HSE06 predicts that orthorhombic Be2 Te3 Zn1 in Cmc2₁, orthorhombic has a calculated band gap of 2.74 eV.

HSE06 predicts that orthorhombic Co2 Mg1 O4 in Pnma, orthorhombic has a calculated band gap of 3.85 eV.

r2SCAN gives tetragonal Ga1 Hg2 Mg5 in I4/mcm, tetragonal a calculated band gap of 0.00 eV.

HSE06 gives cubic Co1 Sb1 Se1 in P2₁3, cubic a calculated band gap of 1.22 eV.

HSE06 gives tetragonal Ir2 O12 Sc2 Sr3 in P4₂/n, tetragonal a calculated band gap of 1.19 eV.

HSE06 gives rhombohedral Ga1 N4 P1 Si1 in R3̄, rhombohedral a calculated band gap of 5.45 eV.

HSE06 gives alpha-SbO₂ a calculated band gap of 3.29 eV. In experiments on it, the band gap is 3.26 eV (powder, UV-vis absorption at room temperature).

HSE06 gives hexagonal As6 O25 Sr10 in P6̄, hexagonal a calculated band gap of 3.48 eV.

HSE06 predicts that monoclinic Al4 O9 Rh2 in C2/m, monoclinic has a calculated band gap of 3.82 eV.

HSE06 predicts that monoclinic Al2 Ba1 Sb4 in C2/m, monoclinic has a calculated band gap of 0.39 eV.

HSEsol predicts that NaVN2 in I-42d has a calculated band gap of 2.47 eV.

HSE06 predicts that tetragonal Cs1 F1 Sn1 Te1 in P4mm, tetragonal has a calculated band gap of 0.69 eV.